Computed values

Compound	Space group	System	Functional	Calculated minimum direct band gap [eV]	lab value
Sc5InN6	C2/m	+1% biaxial strain in the (100) plane, other dimensions held	PW91	1.306	-
WMoO6	-	sheet, +1.5% uniaxial strain along a shortest lattice vector	DFT-HSE06	3.360	-
Sc2Ge2Te5	P-3m1, #164	(11-20)-plane biaxial strain: +1%	DFT-HSE06	1.123	-
Pb2In2O5	Ima2, #46	-	HSE06@PBE	2.365	-
MgZn2O3	P3m1, #156	(0001)-plane biaxial strain: +0.75%	PBE0@PBE	3.613	MgZn2O3 (alloy, P63mc): band gap = 3.99 eV (film, optical transmission)
ZnSnO2	P4mm, #99	under 4 GPa	B3LYP	2.746	-
polar orthorhombic ZrO2	-	(001)-plane biaxial strain: -1%	DFT-PBEsol	3.900	unstrained ZrO2 (monoclinic, P21/c): smallest direct gap = 5.3 eV (electron energy loss spectroscopy)
Al3B5N8	Pmm2, #25	under 6 GPa	HSE06@PBE	5.235	-